{"formula": "TiBaO3", "sg": "C2221", "case": "Ti-site Fe (FeTi) (site 1 of 2), 1 in 6", "xc": "DFT (r2SCAN)", "remark": "doubtful", "substitution energy E_sub [eV]": 6.4}
{"formula": "ThBaSb2 (11-20) surface", "sg": "R-3m", "case": "9.2 Å film", "xc": "DFT (r2SCAN)", "E_surf [J/m²]": 0.8}
{"formula": "D03 Fe3Ge", "case": "Fe-site Be (BeFe) (next to 4 Fe and 4 Ge), 1 in 24", "xc": "PBEsol+DMFT", "largest persistent d-electron local moment in the paramagnet [μ_B]": 2.392, "largest instantaneous d-shell magnetic moment [μ_B]": 2.635}
{"formula": "L12 Rh3Ta", "case": "Rh-site W (WRh), 1 in 24", "xc": "DFT (r2SCAN)", "length of lattice vector a [Å]": 3.873, "avg. dopant–NN distance (12 neighbors) [Å]": 2.747, "atomic volume change ΔΩ/Ω_0 [%]": 0.679}
{"formula": "Ir3Ru", "sg": "P63/mmc", "case": "Ru-site Co (CoRu), 1 in 6", "xc": "r2SCAN+rVV10", "average DOS within approximately ±0.4 eV of the Fermi level [states/eV per atom]": 1.030, "spin polarization P close to the Fermi level [%]": -1.91, "total magnetic moment per cell [μ_B]": 2.972, "max. atomic spin moment m_s [μ_B]": 2.133}
{"formula": "AuCuCs2Br6", "sg": "I4/mmm", "xc": "hybrid DFT (HSE06)", "V/N [Å^3/atom]": 36}
{"formula": "LaSrPSe", "sg": "R3m", "case": "neutral Se antisite on the P site (SeP), 28-atom cell", "xc": "hybrid DFT (HSE06)", "computed largest eigenvalue gap in the neighborhood of the Fermi level [eV]": 1.565, "computed highest occupied to lowest unoccupied eigenvalue gap [eV]": 0.000}
{"formula": "NiPdK2H6 (11-20) surface", "sg": "P-3m1", "case": "11.2 Å film", "xc": "DFT-PBEsol", "E_surf [J/m²]": 0.3}
{"formula": "Bi3Sr2 (001) surface", "sg": "Pnna", "case": "6.6 Å film", "xc": "hybrid DFT (HSE06)", "WF [eV]": 3.6}
{"formula": "FrCdP", "sg": "P4/nmm", "case": "(100) surface, 9.0 Å film", "xc": "BEEF-vdW", "E_surf [J/m²]": 0.4}
{"formula": "InTe", "sg": "Fm-3m", "case": "Te-site S (STe), 1 in 16", "xc": "DFT (r2SCAN)", "length of lattice vector a [Å]": 6.199, "avg. dopant–NN distance (6 neighbors) [Å]": 2.947, "atomic volume change ΔΩ/Ω_0 [%]": -1.510}
{"formula": "Rb2GeClBr3 (100) surface", "sg": "Immm", "case": "12.9 Å film", "xc": "hybrid DFT (HSE06)", "electron affinity (EA) [eV]": 3.0}
{"formula": "Al6Zn2ScHf3", "sg": "R3m", "xc": "DFT-PBEsol", "computed bandgap [eV]": 0.0}
{"formula": "MnGeCl4", "sg": "C2/m", "xc": "MS0", "remark": "doubtful", "electron band mass [m_e]": 2.06}
{"formula": "CoIrMo2", "sg": "P4/mmm", "xc": "MS0", "average DOS within approximately ±0.2 eV of the Fermi level [states/eV per atom]": 0.579, "mean carrier speed at the Fermi energy [10⁵ m/s]": 5.606}
{"formula": "Ga3RuSc", "sg": "Pm-3m", "case": "Ga-site Sn (SnGa) (14-fold site), 1 in 18", "xc": "hybrid DFT (HSE06)", "average DOS within approximately ±0.4 eV of the Fermi level [states/eV per atom]": 0.263}
{"formula": "Hf2CoAu", "sg": "P21/m", "case": "(010) surface, 6.2 Å film", "xc": "DFT (r2SCAN)", "E_surf [J/m²]": 2.1}
{"formula": "InSbSSe2", "sg": "P3m1", "xc": "revTPSS", "hole effective mass (harmonic mean over directions) [m_e]": 0.503}
{"formula": "BiSnCuSe3", "sg": "P21/m", "case": "neutral Cu antisite on the Sn site (CuSn), 24-atom cell", "xc": "r2SCAN+rVV10", "total magnetic moment per cell [μ_B]": 1, "max. atomic spin moment m_s [μ_B]": 0.225}
{"formula": "MgHg2Te3", "sg": "Cmc21", "case": "(100) surface, 13.7 Å film", "xc": "TM", "ionization potential (IP) [eV]": 5.4}
{"formula": "In7GaP6Sb2", "sg": "Cm", "case": "Hg substituting for In (site 4 of 5), 1 in 14", "xc": "PET-OMat-S (machine-learned potential)", "substitution energy E_sub [eV]": 1.0}
{"formula": "Al2PtCo2IrMn2", "sg": "P-4m2", "case": "Ir-site Cu (CuIr), 1 in 4", "xc": "DFT-PBEsol", "average DOS within approximately ±0.4 eV of the Fermi level [states/eV per atom]": 0.466, "spin polarization P close to the Fermi level [%]": 43.92, "total magnetic moment per cell [μ_B]": 35.26, "max. atomic spin moment m_s [μ_B]": 3.174}
{"formula": "VHf2S4Se2", "sg": "C2/m", "xc": "r2SCAN+D3(BJ)", "length of lattice vector a [Å]": 18.44, "lattice constant b [Å]": 3.610, "lattice parameter c [Å]": 5.886, "volumetric mass density [g/cc]": 5.884, "average nearest-neighbor distance ⟨d_NN⟩ [Å]": 2.472, "β (conventional cell) [°]": 90.14}
{"formula": "CaH2PbO2Br2", "sg": "Cm", "xc": "HSEsol", "computed E_g (direct) [eV]": 4.176}
{"formula": "Cu2MgSiSe3Te (010) surface", "sg": "Cm", "case": "4.1 Å film", "xc": "hybrid DFT (HSE06)", "computed bandgap [eV]": 2.6}
{"formula": "NiBiSe", "sg": "P213", "case": "(001) surface, 9.2 Å film", "xc": "PET-OMat-S (machine-learned potential)", "E_surf [J/m²]": 0.4}
{"formula": "Ni4CoFe5 (110) surface", "sg": "P4/mmm", "case": "3.5 Å film", "xc": "DFT-PBEsol", "WF [eV]": 4.8}
{"formula": "MnBi2ZnO6", "sg": "R3", "xc": "DFT-PBEsol", "computed largest eigenvalue gap in the neighborhood of the Fermi level [eV]": 0.987, "computed highest occupied to lowest unoccupied eigenvalue gap [eV]": 0.987}
{"formula": "HfC", "sg": "P63/mmc", "xc": "MS-PBEl", "average DOS within approximately ±0.4 eV of the Fermi level [states/eV per atom]": 0.212}
{"formula": "willemite-type Zn2GeO4", "case": "Ge-site Bi (BiGe), 1 in 6", "xc": "DFT (r2SCAN)", "computed largest eigenvalue gap in the neighborhood of the Fermi level [eV]": 0.960, "computed highest occupied to lowest unoccupied eigenvalue gap [eV]": 0.406, "experiment": "undoped Zn2GeO4 (R-3): band gap = 4.4 eV (powder, diffuse reflectance)"}
{"formula": "MnLiSb", "sg": "P4/nmm", "case": "neutral vacant Sb site (VSb), 24-atom cell, from the pure elements", "xc": "DFT (r2SCAN)", "defect formation enthalpy ΔH_f [eV]": 3.5}
{"formula": "NiCo2Ta", "case": "(0001) film, about 12 Å thick (on the ordered crystal's own axes)", "xc": "DFT-PBEsol", "WF [eV]": 5.1}